Calculated properties

In experiments on BaO (Fm-3m), the zone-centre TO phonon is 132 cm⁻¹ (cubic).
Q: What does PET-OMAD, harmonic, on a structure that the potential relaxed and DFT didn't give for rocksalt BaO [Fm3̄m]?
A: The TO phonon wavenumber at the Brillouin zone centre is 87.5 cm⁻¹.

In the lab, ZnTe (F-43m) shows a refractive index of 2.76 (at 1240 nm, 298 K).
Q: What does HSE06 give for zincblende ZnTe (remark: of the electrons alone, at long wavelengths)?
A: The optical index n is 2.71 and the Δn is 0.000.

Task: estimate the HSEsol result for CuF [F4̄3m].
Answer: cell volume per atom 13.6 Å³ per atom

Q: What does vdW-DF2 give for CsH₂PO₄ [P2₁/m]?
A: The G (polycrystalline average) is 10.1 GPa, the isotropic Young's modulus is 26.5 GPa, the isotropic Poisson's ratio is 0.312, the elastic tensor component C11 is 70.6 GPa, the elastic tensor component C12 is 13.7 GPa and the elastic tensor component C13 is 10.8 GPa.

Experimentally, Cs (Im-3m) has a C44 of 1.48 GPa (bcc, single crystal, 78 K).
Task: estimate the r2SCAN+D4 result for Cs-I.
Answer: elastic tensor component C33 2.2 GPa, elastic tensor component C44 1.3 GPa and elastic tensor component C66 1.3 GPa

Task: estimate the LDA result for layered LiCoO2 [R-3m].
Answer: elastic tensor component C33 240 GPa, elastic tensor component C44 67.1 GPa and elastic tensor component C66 136 GPa

Measurements on ThS2 (Pnma) find a = 7.263, b = 4.267, c = 8.617 Å (diffraction, on the paper's own axes).
Task: estimate the BLYP result for PbCl2-type ThS2 [Pnma].
Answer: a 7.406 Å, lattice parameter b 4.427 Å and c-axis length 8.823 Å

In experiments on SnO2 (P42/mnm), the shear modulus is 101.7 GPa, the Young's modulus is 233 GPa, the Poisson's ratio is 0.29 (298 K), the C11 is 261.7 GPa (single crystal), the C12 is 177.2 GPa (cassiterite (rutile structure), 298 K) and the C13 is 155.5 GPa (single crystal).
Q: What does HSEsol give for rutile SnO₂ [P4₂/mnm]?
A: The G (polycrystalline average) is 104 GPa, the isotropic Young's modulus is 269 GPa, the isotropic Poisson's ratio is 0.300, the elastic tensor component C11 is 273 GPa, the elastic tensor component C12 is 189 GPa and the elastic tensor component C13 is 166 GPa.